First-principles data

formula	space group	case	functional	remark	result	experimental value
ScBCO	-	2D slab, on the lattice of GaBCO	DFT-LDA	doubtful	EA 4.93 eV	-
La5YO9	R3	+3.6% biaxial strain in the (0001) plane, other dimensions held	DFT (PBE)	-	electron band mass 1.24 mₑ	-
ZrPtS4	P3m1	-	GW (G0W0 from LDA)	-	calculated energy gap 1.13 eV	-
Al5BAs6	P3m1	-	r2SCAN meta-GGA	-	calculated energy gap 0.46 eV	-
ZnGeN2	P-6m2	-	PBE+D3(BJ)	-	lattice parameter a 3.253 Å; cell length c 5.652 Å; mass density 5.324 g/cm³; average nearest-neighbor distance 1.878 Å	-
scheelite-type BaMoO4	I41/a	-	HSE06@PBE	-	calculated energy gap 5.85 eV	optical gap = 4.3 eV (scheelite, powder, solid-state synthesis at 900 C, crystallite size 154 nm, UV-Vis absorption)
BiSi3	Im-3m	-	rSCAN	-	density of electronic states g(E) within roughly 0.2 eV on either side of the Fermi level 0.529 states/eV per atom	-
ordered Hf0.5Ti0.5O2	C2/m	+3% biaxial strain in the (010) plane, other dimensions held	PET-OMat-S (machine-learned potential)	-	elastic strain energy 28.66 meV/atom; mean in-plane stress (negative in compression) 10.88 GPa	-
CrTiPSb	P3m1	at 2 GPa	DFT (PBEsol)	-	net spin moment 0.57 Bohr magnetons per atom	-
Al3NP2	C222	+2% uniaxial strain along [100]	PBE0	doubtful: the step to a band edge, which was taken from another method's bands, may not hold here	calculated minimum direct band gap 1.820 eV	-
Mg3Zn4O7	R3m	R3m order with 29% unlike pairs	rigid-ion Morse (force field)	-	elastic modulus C44 29.71 GPa	-
Zn2SeTe	P-4m2	-	DFT (PBE)	-	lowest q = 0 optical phonon frequency ν_opt (minus sign if imaginary) 59.40 cm-1	-
ScSbSe3	R3m	-	DFT-LDA	-	calculated minimum direct band gap 0.736 eV	-
half-Heusler CuMnSb	-	-	PET-OMat-S (machine-learned potential)	not the ground state	volume 19.0 A^3/atom	-
InAlSb2	R3m	-3% uniaxial strain along [0001]	PBE0@PBE	-	calculated energy gap 1.36 eV	-
NaAg7O4	R-3m	on the lattice of CuAg7O4	r2SCAN meta-GGA	-	direction-averaged hole mass m_h (harmonic mean) 0.509 mₑ	-
InSbNAs	P3m1	-	PET-OMat-S (machine-learned potential)	-	enthalpy of formation 0.35 eV atom⁻¹	-
W4S5Se3	Cm	Cm order with 55% unlike pairs	HSE06@PBE	-	calculated energy gap 1.38 eV	-
NaScZr2O6	I-42m	-	BLYP	doubtful: it includes the strain energy of another functional's geometry	enthalpy of formation -3.26 eV atom⁻¹	-
ordered Mg0.375Zn0.625O	Amm2	-	DFT (PBE)	-	volume 12.9 A^3/atom	-
GeSi2N4	Cc	-3% biaxial strain in the (001) plane	HSE06@PBE	-	calculated energy gap 4.93 eV	-
ordered In0.5Ga0.5N	Cm	-	PET-OMat-S (machine-learned potential)	without LO-TO splitting	top zone-centre optical mode 639 cm-1	-
NbSe2	P63/mmc	at 3 GPa	PBE+D3(BJ)	-	density of electronic states g(E) within roughly 0.2 eV on either side of the Fermi level 0.801 states/eV per atom; isotropically averaged Drude plasma energy 3.205 eV; ħω_p,ab 3.692 eV; unscreened plasma frequency along c 1.886 eV; direction-averaged resistivity scaling figure of merit (ρ_0λ) 15.11 10⁻¹⁶ Ω m²; basal-plane ρλ 11.54 10⁻¹⁶ Ω m²	NbSe2 (P63/mmc): plasma energy = 1.21 eV (along c, from the integrated optical conductivity, on a single crystal); NbSe2 (P63/mmc) at ambient pressure: plasma energy = 1.21 eV (along c, conductivity sum rule to 8), plasma energy = 2.71 eV (in the basal plane, conductivity sum rule to 8)
δ-TiH2	Fm-3m	+2.4% uniaxial strain along [111]	r2SCAN meta-GGA	-	lattice parameter a 4.408 Å; mass density 3.872 g/cm³; average nearest-neighbor distance 1.901 Å; min. Ti–1NN distance 1.901 Å; longest Ti bond length in the first coordination shell 1.931 Å; mean transverse strain ε_trans -1.274 %	unstrained TiH2 (fcc, Fm-3m): a = 4.44 Å, density = 3.75 g/cm³
Cs2LiGaCl6	Fm-3m	-	SevenNet-0 (machine-learned potential)	-	lowest q = 0 optical phonon frequency ν_opt (minus sign if imaginary) 42.87 cm-1	-
rhombohedral perovskite LaGaO3	-	-	r2SCAN meta-GGA	-	calculated minimum direct band gap 4.588 eV	LaGaO3 (Pnma): band gap = 4.4 eV
PtCoO2	R-3m	-	rSCAN	doubtful	density of electronic states g(E) within roughly 0.2 eV on either side of the Fermi level 0.135 states/eV per atom	-
RuV2WO10	Pmn21	-	PET-OMat-S (machine-learned potential)	without LO-TO splitting	top zone-centre optical mode 967 cm-1	-
Y2ScInN4	R-3m	-	DFT (PBE)	-	calculated energy gap 0.83 eV	-
Co5Pd	Amm2	+1.5% biaxial strain in the (001) plane	AM05	-	net spin moment 1.45 Bohr magnetons per atom	-
Ge2V2Te5	P-3m1	-	r2SCAN meta-GGA	-	net spin moment 0.46 Bohr magnetons per atom	-
ordered W0.5Mo0.5O3	P4/mmm	at 8 GPa	vdW-DF-cx	-	volume 13.5 A^3/atom	-